First-principles data

When the (010) surface of HfWO4 in Cmmm (13.9 Å film) is calculated with PBE, the electron work function is 3.6 eV.
Measurements on C (P63/mmc) find a band gap of 0.0 eV (film, 1 layer, electrical transport in field-effect transistors). We ran HSEsol on an ultrathin sheet of graphite (carbon) in P63/mmc (2L) and found that its theoretical bandgap is 0.0 eV.
When a neutral Cu interstitial in CaMgZn4As4 in P-1 (30-atom cell) is calculated with PBEsol, the maximum host-atom displacement Δr_max is 0.610 Å.
When TiNbGe2Si2 in C2 is calculated with r2SCAN (remark: doubtful: it includes the strain energy of another functional's geometry), the heat of formation is -0.4 eV per atom.
We ran PBEsol on niobium molybdenum iridium silicide (NbMoIr2Si2) in Pmc21 and found that its average volume per atom is 14 Å^3/atom.
We ran r2SCAN on a neutral Ti-on-Hf antisite in HfTiC2 in R-3m (28-atom cell, from the pure elements) and found that its ΔEf is 0.3 eV.
When the (101) facet of ε-titanium(II) hydride in I4/mmm (film 5.0 angstroms in thickness) is calculated with PBEsol, the surface formation energy is 1.5 J m-2.
When the (11-20) facet of Sc2CO in P-6m2 (film 7.5 angstroms in thickness) is calculated with PBE (remark: doubtful: it includes the strain energy of another functional's geometry), the surface formation energy is 1.2 J m-2.
When monostrontium ruthenate (SrRuO3) in I4/mcm is calculated with LDA (remark: doubtful: it includes the strain energy of another functional's geometry), the heat of formation is -2.4 eV per atom.
We ran PBE+D3(BJ) on an ultrathin sheet of PtPdTe2Se2 in Pm (number of layers: 1) and found that its ⟨dNN⟩ is 2.588 Å, its z_max − z_min of the atomic positions is 2.739 Å, its lattice constant a is 3.833 Å and its lattice parameter b is 6.638 Å.
We ran PET-OMat-S (machine-learned potential) on a neutral Ni vacancy in Y2Ru3Ni in R-3m (24-atom cell, from the pure elements) and found that its ΔEf is 2.0 eV.
When a neutral vacancy on the W sublattice in ordered W0.5Mo0.5Si2 in Cmme (36-atom host supercell, chemical potentials taken from the elemental phases) is calculated with optB88-vdW (remark: doubtful: it includes the strain energy of another functional's geometry), the ΔEf is 2.8 eV.
We ran PBEsol on the (11-20) facet of ordered Cd0.5Hg0.5S0.5Te0.5 in P3m1 (film 8.7 angstroms in thickness) and found that its surface formation energy is 0.2 J m-2.
When an ultrathin sheet of ordered PtS0.5Se1.5 in P2/m (number of layers: 1) is calculated with r2SCAN+rVV10, the valence band maximum below the vacuum level is 5.0 eV.
When an ultrathin sheet of scandium indium selenide (ScInSe3) in P3m1 (number of layers: 1) is calculated with r2SCAN (remark: doubtful), the electron affinity (EA) is 3.8 eV.
As measured, SiO2 (phase not stated) has an electron affinity of 0.9 eV. When the (001) facet of rutile-type silicon(IV) oxide (film 4.0 angstroms in thickness) is calculated with PBE+D4, the electron affinity (EA) is 5.1 eV.
Experimentally, InSb (zincblende, F-43m) has an electron affinity of 4.59 eV (298 K). When the (11-20) facet of wurtzite indium monoantimonide (film 4.7 angstroms in thickness) is calculated with LDA, the electron affinity (EA) is 3.7 eV.
Measurements on CaSnO3 (R-3) find a = 5.487, c = 15.287 Å (diffraction). Measurements on CaSnO3 (perovskite type, Pnma) find a density of 5.572 g/cm³ (X-ray cell volume). When ilmenite-type calcium metastannate is calculated with PBE, the lattice constant a is 5.570 Å, the unit-cell edge length c is 15.48 Å, the D_calc is 4.951 g/cm³, the ⟨dNN⟩ is 2.130 Å and the average nearest-neighbor distance around Ca (CN = 6) is 2.398 Å.
We ran MACE-MPA-0 (machine-learned potential) on ordered Mg0.25Zn0.5Hg0.25Se in Pmm2 and found that its G_VRH is 18.63 GPa, its VRH Young's modulus is 49.53 GPa, its maximum zone-centre phonon frequency ω_max of the modelled cell is 279.8 cm-1, its Poisson's ratio (Voigt–Reuss–Hill average) is 0.330, its longitudinal sound velocity vl (polycrystalline) is 3.714 km s⁻¹ and its vt (polycrystal) is 1.873 km s⁻¹.
We ran HSE06@PBE on an ultrathin sheet of ordered In0.5Ga0.5Se and found that its theoretical bandgap is 2.1 eV.
When S replacing As in CuAlAsI in I212121 (S doping level: 25%) is calculated with PBE, the average distance from the dopant site to its 4 nearest neighbors is 2.334 Å and the change in cell volume per atom is 0.635 %.
When an ultrathin sheet of Sb6Se2Te7 in C2/m (2L) is calculated with r2SCAN+D3(BJ), the ⟨dNN⟩ is 2.913 Å, the z_max − z_min of the atomic positions is 17.71 Å and the average interlayer spacing is 10.25 Å.
When Ag substituting for Cd in MgCdZn2O4 in Amm2 (1 in 4) is calculated with MS2 (remark: doubtful: it includes the strain energy of another functional's geometry), the substitution energy E_sub is 2.5 eV.
When ordered VSSe0.5Te0.5 in P3m1 is calculated with PBE+D3(BJ), the D(E) averaged from about 0.4 eV below to about 0.4 eV above EF is 0.589 states/eV per atom, the spin polarization ratio near the Fermi energy is -23.93 % and the maximum local spin moment is 0.771 μ_B.